CdSb₂ [No. 98] was studied in MS-B86bl, where its mean density of states in a window of roughly ±0.2 eV centred on EF equals 0.127 states/eV per atom.
UNi4Al [F-43m] was studied in PBEsol, where its mean density of states in a window of roughly ±0.2 eV centred on EF equals 1.479 states/eV per atom.
Tl₂Sc₂As₂O [No. 139] was studied in r²SCAN+rVV10, where its mean density of states in a window of roughly ±0.2 eV centred on EF equals 0.115 states/eV per atom.
Within PBEsol, SrCuO₂ [No. 63] is found to have a mean density of states in a window of roughly ±0.2 eV centred on EF of 0.731 states/eV per atom, a spin polarization near EF of -0.86 % and a maximum atom-resolved spin moment of 0.086 μ_B.
U₂W [No. 139] was studied in optPBE-vdW, where its mean density of states in a window of roughly ±0.2 eV centred on EF equals 2.438 states/eV per atom and its mean magnitude of the group velocity on the Fermi surface equals 2.053 10⁵ m/s.
Within PBEsol, CdIn₂GeBi₄ [No. 121] is found to have a mean density of states in a window of roughly ±0.2 eV centred on EF of 0.112 states/eV per atom.
TiPtSi [No. 186] was studied in r2SCAN, where its mean density of states in a window of roughly ±0.2 eV centred on EF equals 0.316 states/eV per atom, its G_Hill equals 76.21 GPa, its E_VRH equals 199.6 GPa, its ΔE relative to Pnma equals 72.91 meV per atom, its ν (Hill average) equals 0.310 and its vL (polycrystal) equals 5.321 km/s.
Within r2SCAN, GdNiO2 [P4/mmm] (at 8 GPa) is found to have a mean density of states in a window of roughly ±0.2 eV centred on EF of 0.121 states/eV per atom, a spin polarization near EF of 68.50 % and a maximum atom-resolved spin moment of 6.765 μ_B.
Within TM, Mn₂NbS₄ [No. 12] is found to have a mean density of states in a window of roughly ±0.2 eV centred on EF of 0.632 states/eV per atom, a spin polarization near EF of -20.89 % and a maximum atom-resolved spin moment of 2.381 μ_B.
As measured, LaFeO3 (Pnma) has an ordered moment of 4.65 μB (for Fe, 43 K, neutron powder diffraction). rhombohedral lanthanum iron oxide [No. 167] was studied in optB88-vdW, where its mean density of states in a window of roughly ±0.2 eV centred on EF equals 0.691 states/eV per atom, its spin polarization near EF equals -58.33 % and its maximum atom-resolved spin moment equals 2.881 μ_B.
Pb2SO [Pmma] was studied in r2SCAN, where its mean density of states in a window of roughly ±0.2 eV centred on EF equals 0.028 states/eV per atom.
Within LDA, TaIr [No. 129] is found to have a mean density of states in a window of roughly ±0.2 eV centred on EF of 0.862 states/eV per atom and a mean magnitude of the group velocity on the Fermi surface of 4.239 10⁵ m/s.
Within LDA, FeSi-type chromium monogermanide (uniaxially strained by -1.5% along [111]) is found to have a mean density of states in a window of roughly ±0.2 eV centred on EF of 0.942 states/eV per atom, a spin polarization near EF of 33.29 % and a maximum atom-resolved spin moment of 0.886 μ_B.
Ta₅Mn₄Ir [No. 123] (uniaxially strained by +1.2% along [110]) was studied in HSE06, where its mean density of states in a window of roughly ±0.2 eV centred on EF equals 0.411 states/eV per atom.
Within PBEsol, Sc₃CoPt₂ [No. 123] (+1.5% equibiaxial strain in (001)) is found to have a mean density of states in a window of roughly ±0.2 eV centred on EF of 0.600 states/eV per atom, a magnetocrystalline anisotropy energy (positive for an easy axis) of 0.016 meV per atom, a K_MCA (> 0 for an easy axis) of 0.158 MJ/m³, an orbital moment m_orb of the most strongly magnetic element of 0.045 μ_B, an elastic strain energy of 4.177 meV per atom and an average in-plane stress (σxx + σyy)/2 (tensile > 0) of 2.584 GPa.
Fe₆Co₂PdNi [No. 99] was studied in mBEEF, where its mean density of states in a window of roughly ±0.2 eV centred on EF equals 0.450 states/eV per atom, its spin polarization near EF equals -44.11 % and its maximum atom-resolved spin moment equals 3.146 μ_B.
Within OFR2, Ni₃In₂Bi [No. 191] (+0.75% equibiaxial strain in (0001)) is found to have a mean density of states in a window of roughly ±0.2 eV centred on EF of 0.717 states/eV per atom, an elastic strain energy of 1.372 meV per atom and an average in-plane stress (σxx + σyy)/2 (tensile > 0) of 1.641 GPa.
PdRu [No. 164] was studied in LDA, where its mean density of states in a window of roughly ±0.2 eV centred on EF equals 1.300 states/eV per atom.
CoAgSb₆ [No. 148] was studied in PBEsol, where its mean density of states in a window of roughly ±0.2 eV centred on EF equals 0.601 states/eV per atom.
Within PBEsol+SOC, a sheet of WNI is found to have a mean density of states in a window of roughly ±0.2 eV centred on EF of 0.520 states/eV per atom.
Fe₄PtPd₂Ni₃ [No. 99] was studied in r²SCAN+SOC, where its mean density of states in a window of roughly ±0.2 eV centred on EF equals 0.724 states/eV per atom, its maximum atom-resolved spin moment equals 3.066 μ_B and its magnitude of the largest atomic orbital magnetic moment equals 0.053 μ_B.
Ta2W2Ru [I4/mmm] was studied in HSE06, where its mean density of states in a window of roughly ±0.2 eV centred on EF equals 0.445 states/eV per atom, its G_Hill equals 128.1 GPa, its E_VRH equals 334.5 GPa, its elastic modulus C11 equals 465.7 GPa, its elastic modulus C12 equals 221.2 GPa and its elastic modulus C13 equals 180.1 GPa.
Within mBEEF, VRuCoIn [No. 99] is found to have a mean density of states in a window of roughly ±0.2 eV centred on EF of 0.513 states/eV per atom, a mean magnitude of the group velocity on the Fermi surface of 2.189 10⁵ m/s, a spin polarization near EF of 79.41 % and a maximum atom-resolved spin moment of 1.421 μ_B.
In3GaTe4 [Pmmm] (-0.8% uniaxial strain along [010]) was studied in LDA, where its mean density of states in a window of roughly ±0.2 eV centred on EF equals 0.449 states/eV per atom.
Within LDA, V₄Mo₃Ru₂ [No. 164] (at 4 gigapascals) is found to have a mean density of states in a window of roughly ±0.2 eV centred on EF of 0.721 states/eV per atom.
ZrNiSi₃ [No. 10] was studied in OFR2, where its mean density of states in a window of roughly ±0.2 eV centred on EF equals 0.194 states/eV per atom.
Within r²SCAN+rVV10, Ti₃Ni₄ [No. 139] is found to have a mean density of states in a window of roughly ±0.2 eV centred on EF of 1.011 states/eV per atom.
C49 TiSi2 [Cmcm] was studied in WC, where its mean density of states in a window of roughly ±0.2 eV centred on EF equals 0.266 states/eV per atom.
Within r2SCAN, Pt₂CuAl₄ [No. 139] (in the Co₂CuAl₄ lattice) is found to have a mean density of states in a window of roughly ±0.2 eV centred on EF of 0.295 states/eV per atom, a G_Hill of 84.92 GPa, an E_VRH of 226.1 GPa, an elastic modulus C13 of 186.4 GPa, an elastic modulus C33 of 284.2 GPa and an elastic modulus C44 of 114.5 GPa.
rock-salt scandium monophosphide was studied in LDA, where its mean density of states in a window of roughly ±0.2 eV centred on EF equals 0.133 states/eV per atom.
Within PBEsol, Ti₂Ir₅Mn [No. 38] is found to have a mean density of states in a window of roughly ±0.2 eV centred on EF of 0.850 states/eV per atom, a spin polarization near EF of -8.23 % and a maximum atom-resolved spin moment of 2.636 μ_B.
Within r2SCAN, Ba₂Cu₃Se₂Te₂ [No. 139] (in the Ba₂Ag₃Se₂Te₂ lattice) is found to have a mean density of states in a window of roughly ±0.2 eV centred on EF of 0.363 states/eV per atom.